We ran N12 on In3S2 (C2/m, #12) and found that its density of states N(E) averaged over approximately EF ± 0.4 eV is 0.196 states/eV per atom.
Experiment gives unstrained TaS2 (2H, P63/mmc) a highest zone-centre phonon of 404 cm⁻¹ (single crystal, 300 K, Raman spectroscopy). When 2H-tantalum disulfide ((0001) biaxial strain, ε = -1.5%) is calculated with r2SCAN+D3(BJ) (remark: without LO-TO splitting), the ω_max(Γ) is 411 cm-1.
We ran optB86b-vdW on Ba2Zn2SiPb (P-6m2) and found that its mean atomic volume is 29.5 Å³/atom.
We ran PBEsol on LuScCu2O2Te2 (P4mm, #99) and found that its mean atomic volume is 16.9 Å³/atom.
When Sr2CN2Cl2 (C2/m, #12) is calculated with r2SCAN, the frequency of the lowest Γ-point optical mode (negative values denote imaginary frequencies) is 90.57 cm-1, the mean κ_lat (T = 300 K) is 4.305 W/mK and the directionally averaged lattice thermal conductivity at 300 K without isotope scattering is 4.344 W/mK.
When In7NAs6 (R3, #146) is calculated with AK13 (remark: doubtful: the gap is so narrow that the bands may be inverted), the me* is 0.03 m_0.
When YTlSe2 (P6_3/mmc, #194) is calculated with PBEsol, the bulk elastic modulus is 45 GPa.
We ran PET-OMat-S (machine-learned potential) on HfTa3C4 (Pm-3m, #221) and found that its bulk elastic modulus is 290 GPa.
When CsTlI2 (R3m, #160) is calculated with r2SCAN, the mean atomic volume is 50.7 Å³/atom.
When CoPtNi2 (F222) is calculated with PET-OMat-S (machine-learned potential), the mean atomic volume is 12.1 Å³/atom.
When TiIr2Cu (I4/mmm, #139) is calculated with PBEsol, the bulk resistivity at room temperature is 21.6 μΩ-cm.
When ZnTe (zinc telluride) (F-43m, #216) ([110]–[001] shear strain: +2.25%) is calculated with r2SCAN, the mean nearest-neighbor separation is 2.637 Å, the smallest first-neighbour distance of tellurium is 2.637 Å and the maximum distance from Te to its first-shell neighbors is 2.657 Å.